We ran HISS on the (110) facet of LaZn₄ (space group Cmcm) (10.6 Å film) and found that its calculated band gap is 0.00 eV.

We ran HSE06 hybrid DFT on Hf₄InC₂As (space group P6̄m2) and found that its calculated band gap is 0.00 eV.

When BaPdSn (space group P2₁3) is calculated with HISS, the calculated band gap is 0.00 eV.

We ran HISS on BaVS₃ (space group Cmc2₁) (remark: doubtful) and found that its calculated band gap is 0.44 eV.

We ran PBEsol+DMFT on CuAgSn₂Zn₂Mn₂Se₈ (space group C2) and found that its calculated band gap is 0.00 eV.

When the (112̄0) facet of Mo₂Ru₃Ni (space group P3m1) (5.4 Å film) is calculated with DFT (PBEsol), the calculated band gap is 0.00 eV.

When the (112̄0) facet of Mg₂PbS₃ (space group P3̄m1) (7.6 Å film) is calculated with HSE06 hybrid DFT, the calculated band gap is 2.43 eV.

We ran HSE06 hybrid DFT on a (100) film of SrAu₄ZnIn (about 7 Å thick, with Pt for the outermost Au) and found that its calculated band gap is 0.00 eV.

We ran vdW-DF3-opt2 on W and found that its calculated band gap is 0.00 eV. When it is measured, the band gap is 0 eV (a metal, no gap).

We ran PBE0 on Cs₂AgBi (space group Cmcm) and found that its calculated band gap is 1.92 eV.

When the (100) facet of AgInBi (space group Immm) (6.2 Å film) is calculated with r2SCAN meta-GGA, the calculated band gap is 0.00 eV.

We ran HSEsol on Fe6SiGe2 (space group P-62m) and found that its calculated band gap is 0.00 eV.

When the (100) surface of PdTe5 (space group P2/m) (20.3 Å film) is calculated with r2SCAN+SOC, the calculated band gap is 0.00 eV.

We ran HSE06 hybrid DFT on the (010) facet of Mn₂Fe₃Pd (space group C2/m) (5.3 Å film) and found that its calculated band gap is 0.00 eV.

When Pd₂NiAu (space group R3̄m) is calculated with HISS, the calculated band gap is 0.00 eV.

When SnPt₂STe₅ (space group Cm) is calculated with HSE06+D3(BJ), the calculated band gap is 0.00 eV.

We ran HSE06 hybrid DFT on the (001) surface of Mg4VO5 (space group I4/m) (8.5 Å film) (remark: not the ground state) and found that its calculated band gap is 1.58 eV.

When the (101) surface of Ca5Au4In (space group P4/mmm) (10.5 Å film) is calculated with HSE06 hybrid DFT, the calculated band gap is 0.00 eV.

When Pt₂Co₄NiIr₃Al₁₀ (space group Cm) is calculated with PBEsol+DMFT, the calculated band gap is 0.00 eV.

We ran HISS on Y₃Sc₇ (space group C2/m) and found that its calculated band gap is 0.00 eV.

When calcite-type ScBO3 (space group R-3c) is calculated with TPSSh, the calculated band gap is 5.58 eV.

We ran HSE06 hybrid DFT on a (010) film of AcLaS4 (about 8 Å thick (on the ordered crystal's own axes), with Y for the outermost Ac) and found that its calculated band gap is 2.19 eV.

When NaCl-type GaTe is calculated with DFT (PBEsol), the calculated band gap is 0.00 eV. In the lab, GaTe (monoclinic, C2/m) shows a band gap of 1.7 eV.

We ran DFT-LDA on Ti2GaC MAX phase (space group P63/mmc) and found that its calculated band gap is 0.00 eV.

We ran HSE06 hybrid DFT on LaYSi2O7 (space group C2) and found that its calculated band gap is 6.37 eV.

We ran HSEsol on the (101̄0) facet of Ca₂MgAg₃ (space group P3̄m1) (8.7 Å film) and found that its calculated band gap is 0.00 eV.

When Sr3Pd2Sn3 (space group C2/m) is calculated with HSE12s, the calculated band gap is 0.00 eV.

When the (010) facet of Lu₂Si₂O₇ (space group P2₁/c) (10.6 Å film) is calculated with HSE06 hybrid DFT, the calculated band gap is 5.67 eV. Measurements on bulk Lu2Si2O7 (C2/m) find an optical gap of 7.15 eV (10 K, exciton peak in synchrotron VUV luminescence excitation).

When ScHfTaO₆ (space group P4₂nm) is calculated with HSE06 hybrid DFT, the calculated band gap is 5.13 eV.

We ran r2SCAN meta-GGA on HfAuZn₄ (space group Cmmm) and found that its calculated band gap is 0.00 eV.

When the (110) surface of Y3Rh2Sn (space group P4/mmm) (9.5 Å film) is calculated with HISS, the calculated band gap is 0.00 eV.

When a sheet of Al2S2Se (space group C2/m) (2 layers) is calculated with MGGAC, the calculated band gap is 3.21 eV.